DFT results

[PBEsol] Cu3Co (No. 65): lattice parameter a = 5.053 Å, length of lattice vector b = 7.193 Å, unit-cell edge length c = 2.452 Å, crystal density = 9.300 g/cc, average nearest-neighbour interatomic distance = 2.452 Å, shortest bond length from Cu to its first coordination sphere = 2.452 Å
[PBEsol] K3TaNb2O9 (Cm), +1% biaxial strain in the (100) plane: lattice parameter a = 5.622 Å, length of lattice vector b = 5.714 Å, unit-cell edge length c = 12.08 Å, crystal density = 5.377 g/cc, average nearest-neighbour interatomic distance = 2.087 Å, shortest bond length from O to its first coordination sphere = 1.903 Å
[PBEsol] MnCoB2 (Pmn21), +0.5% uniaxial strain along [100]: lattice parameter a = 3.025 Å, length of lattice vector b = 5.208 Å, unit-cell edge length c = 3.971 Å, crystal density = 7.194 g/cc, average nearest-neighbour interatomic distance = 1.960 Å, shortest bond length from Co to its first coordination sphere = 2.077 Å
[PBE] NbTiO4 (No. 119): lattice parameter a = 3.925 Å, unit-cell edge length c = 9.790 Å, crystal density = 4.509 g/cc, average nearest-neighbour interatomic distance = 2.006 Å, shortest bond length from O to its first coordination sphere = 2.004 Å, maximum first-shell bond length around oxygen = 2.041 Å
[PBEsol] BaCaSn2O6 (P4/mmm): lattice parameter a = 4.071 Å, unit-cell edge length c = 8.133 Å, crystal density = 6.293 g/cc, average nearest-neighbour interatomic distance = 2.190 Å
[PBEsol] NbTiHfN3 (No. 107), biaxially strained by -1.5% in the (110) plane: lattice parameter a = 3.079 Å, unit-cell edge length c = 12.97 Å, crystal density = 9.759 g/cc, average nearest-neighbour interatomic distance = 2.101 Å, shortest bond length from Ti to its first coordination sphere = 2.071 Å, maximum first-shell bond length around titanium = 2.211 Å
[LDA] InY2N3 (No. 164), +2% strain applied along the [0001] axis: lattice parameter a = 3.366 Å, unit-cell edge length c = 16.61 Å, crystal density = 6.823 g/cc, average nearest-neighbour interatomic distance = 2.380 Å, shortest bond length from Y to its first coordination sphere = 2.367 Å, maximum first-shell bond length around yttrium = 2.413 Å
[PBE] Al3PAs2 (No. 156), biaxially strained by +1% in the (11-20) plane: lattice parameter a = 4.024 Å, unit-cell edge length c = 19.79 Å, crystal density = 3.159 g/cc, average nearest-neighbour interatomic distance = 2.440 Å, shortest bond length from P to its first coordination sphere = 2.403 Å, maximum first-shell bond length around phosphorus = 2.445 Å
[PBEsol] manganese monotelluride (MnTe) (No. 63): lattice parameter a = 3.931 Å, length of lattice vector b = 7.347 Å, unit-cell edge length c = 5.893 Å, crystal density = 7.124 g/cc, average nearest-neighbour interatomic distance = 2.753 Å, shortest bond length from Te to its first coordination sphere = 2.753 Å [experiment: MnTe (α, NiAs type, P63/mmc): density 6.062 g/cm³ (298 K, X-ray unit cell volume)]
[PBE+D3(BJ)] Ga3InTe4 (No. 156): lattice parameter a = 4.139 Å, unit-cell edge length c = 33.52 Å, crystal density = 5.574 g/cc, average nearest-neighbour interatomic distance = 2.629 Å, shortest bond length from Ga to its first coordination sphere = 2.444 Å, maximum first-shell bond length around gallium = 2.703 Å
[r2SCAN+rVV10] GeSi3C4 (No. 25): lattice parameter a = 2.602 Å, length of lattice vector b = 2.852 Å, unit-cell edge length c = 12.23 Å, crystal density = 3.748 g/cc, average nearest-neighbour interatomic distance = 1.868 Å, shortest bond length from C to its first coordination sphere = 1.560 Å
[PBEsol] AuHf2 (No. 139), biaxially strained by +1.5% in the (001) plane: lattice parameter a = 3.257 Å, unit-cell edge length c = 11.32 Å, crystal density = 15.31 g/cc, average nearest-neighbour interatomic distance = 2.943 Å, shortest bond length from Au to its first coordination sphere = 2.943 Å, maximum first-shell bond length around gold = 3.257 Å [experiment: unstrained AuHf2 (I4/mmm): a = 3.231, c = 11.606 Å (X-ray powder diffraction)]
[PBEsol] zinc silicon nitride (ZnSiN2) (No. 156), +0.8% strain applied along the [1-100] axis: lattice parameter a = 3.060 Å, unit-cell edge length c = 5.204 Å, crystal density = 4.806 g/cc, average nearest-neighbour interatomic distance = 1.781 Å, shortest bond length from Zn to its first coordination sphere = 1.938 Å, maximum first-shell bond length around zinc = 2.084 Å
[PBE] Ga3PdVEr (No. 63): lattice parameter a = 4.207 Å, length of lattice vector b = 15.85 Å, unit-cell edge length c = 6.376 Å
[r2SCAN] RhZr2 (No. 140), biaxially strained by -2.25% in the (001) plane: lattice parameter a = 6.346 Å, unit-cell edge length c = 5.791 Å, crystal density = 8.126 g/cc, average nearest-neighbour interatomic distance = 2.769 Å, shortest bond length from Rh to its first coordination sphere = 2.769 Å, maximum first-shell bond length around rhodium = 2.896 Å [experiment: unstrained RhZr2 (CuAl2 type, I4/mcm): a = 6.493, c = 5.604 Å (quenched from 1000 C)]
[PBE+U] CoMo2Sr3O9 (No. 63): lattice parameter a = 5.808 Å, length of lattice vector b = 9.914 Å, unit-cell edge length c = 13.91 Å